Comparing methods with experiment: volume

rhombohedral Dy2Zn17: calculated: r2SCAN 15.38 Å³/atom | measured: 16.04 Å³/atom (diffraction)
C3H7O2N (P-1): calculated: LDA 8.026 Å³/atom; PET-OMAD-S+D3(BJ) (machine-learned potential) 8.802 Å³/atom; rVV10 8.915 Å³/atom | measured: 9.91 Å³/atom (diffraction)
bischofite (MgCl2·6H2O): calculated: r2SCAN+rVV10 9.61 Å³/atom; r2SCAN+D3 9.65 Å³/atom | measured: 10.11 Å³/atom (diffraction)
BaCu2S2 (Pnma): calculated: HSE06 19.55 Å³/atom; PBE 19.55 Å³/atom; PBEsol 18.42 Å³/atom | measured: 19.67 Å³/atom (diffraction); 19.51 Å³/atom (diffraction)
C4H2CsN3O4 (P21/c): calculated: r2SCAN+rVV10 12.1 Å³/atom | measured: 12.92 Å³/atom (298 K, diffraction)
C6H11BrO2 (P21/c): calculated: r2SCAN+rVV10 9.11 Å³/atom | measured: 9.80 Å³/atom (200 K, diffraction)
Yb2Cu4As3 (P-62m): calculated: r2SCAN 16.85 Å³/atom | measured: 17.08 Å³/atom (diffraction)
β-quartz SiO2: calculated: PBE 14.02 Å³/atom; r2SCAN 13.65 Å³/atom; PBEsol 13.83 Å³/atom | measured: 13.23 Å³/atom (diffraction)